DFT results

K₂SbNbO₆ (space group Fm3̄m, cubic) by PBEsol => atomic volume 13 A^3/atom
rhombohedral graphite (carbon) (space group R3̄m, rhombohedral), +1.5% equibiaxial strain in (0001) by LDA (remark: doubtful: the pseudopotential, basis or grid may have caused an error) => atomic volume 9 A^3/atom [measured: unstrained C (R-3m): volume 8.74 Å³/atom (diffraction)]
BiZnK (space group P4/nmm, tetragonal) by PBEsol => atomic volume 30 A^3/atom
GeBiInTe₄ (space group I4̄m2, tetragonal) by PET-OMAD-S (machine-learned potential) => atomic volume 31 A^3/atom
trigonal selenium (space group P3₂21, trigonal) by PET-OMat-S+D3(BJ) (machine-learned potential) => atomic volume 25 A^3/atom [measured: volume 27.26 Å³/atom (diffraction)]
Sn₂Ag₃Ni₃ (space group Pm, monoclinic) by PET-OMat-S (machine-learned potential) => atomic volume 18 A^3/atom
Sn₄SSe₂Te (space group Pmm2, orthorhombic) by PET-MAD-S 1.6 (machine-learned potential) => atomic volume 29 A^3/atom
Al₃ScN₄ (space group Pm3̄m, cubic) by PET-MAD-S 1.6 (machine-learned potential) => atomic volume 9 A^3/atom
GeSiO₄ (space group Cmmm, orthorhombic), +2% equibiaxial strain in (001) by PET-OMat-S (machine-learned potential) => atomic volume 9 A^3/atom
Bi4PO4I (space group C2/m) by PBEsol => atomic volume 19 A^3/atom
rocksalt hafnium nitride, -1.5% equibiaxial strain in (001) by PBE => atomic volume 11 A^3/atom [measured: unstrained HfN (Fm-3m): volume 11.53 Å³/atom (diffraction)]
Mo₄SSe₇ (space group Cm, monoclinic) by PBE+D3(BJ) => atomic volume 19 A^3/atom
Cu₅Ni (space group P4/mmm, tetragonal), under uniaxial strain of +0.5% in the [100] direction by PET-OMat-S (machine-learned potential) => atomic volume 12 A^3/atom
SnHgSeTe (space group R3m) by LDA => atomic volume 30 A^3/atom
2H-WSSe (space group P6₃mc, hexagonal), +1% equibiaxial strain in (0001) by r2SCAN+D3(BJ) => atomic volume 19 A^3/atom
Cd2SSe (space group P-4m2), -3% biaxial strain in the (001) plane by Stillinger-Weber (force field) => atomic volume 25 A^3/atom
alpha-bismuth ferrite by WC => atomic volume 12 A^3/atom [measured: volume 12.40 Å³/atom (10 K, diffraction)]
ScAlO3 (space group R3c), -1.5% biaxial strain in the (0001) plane by PBEsol => atomic volume 10 A^3/atom [measured: unstrained ScAlO3 (Pnma): volume 9.30 Å³/atom (diffraction)]
tetragonal indium monotelluride by PBE => atomic volume 33 A^3/atom [measured: InTe (Fm-3m): volume 29.22 Å³/atom (diffraction)]
Cd₂STe (space group P3m1, trigonal), under uniaxial strain of -0.5% in the [112̄0] direction by PBE+D3 => atomic volume 30 A^3/atom
W₂Nb (space group I4/mmm, tetragonal) by SevenNet-0 (machine-learned potential) => atomic volume 17 A^3/atom
MgSn2CdO4 (space group Pm) by MACE-MPA-0 (machine-learned potential) => atomic volume 17 A^3/atom
PtWS₄ (space group C2/m, monoclinic) by PBE+D3(BJ) => atomic volume 18 A^3/atom
Zn₂CdMgO₄ (space group Cm, monoclinic), under uniaxial strain of -3% in the [010] direction by PET-OMat-S (machine-learned potential) => atomic volume 13 A^3/atom
NiCoPd₂Ge₂ (space group P6̄m2, hexagonal) by PBEsol => atomic volume 13 A^3/atom
Ga₄PAsSb₂ (space group Pm, monoclinic) by PBE+D3 => atomic volume 26 A^3/atom
LuCs₃Br₆ (space group Fm3̄m, cubic) by PET-OMAD-S (machine-learned potential) => atomic volume 44 A^3/atom
La2InFeO6 (space group R-3) by MACE-MPA-0 (machine-learned potential) => atomic volume 13 A^3/atom
Ta₃Al₄C₆ (space group R3̄m, rhombohedral) by PET-OMat-S (machine-learned potential) => atomic volume 11 A^3/atom
AlInN₂ (space group Cm, monoclinic), under uniaxial strain of +1.2% in the [010] direction by PET-OMAD-S+D3(BJ) (machine-learned potential) => atomic volume 13 A^3/atom
Ta₈C₅ (space group R3̄m, rhombohedral), under uniaxial strain of +3% in the [0001] direction by PBE => atomic volume 13 A^3/atom
α-vanadium pentoxide (space group Pmmn, orthorhombic), +0.5% equibiaxial strain in (100) by PBE => atomic volume 13 A^3/atom [measured: unstrained V2O5 (Pmmn): volume 12.80 Å³/atom (292 K, diffraction)]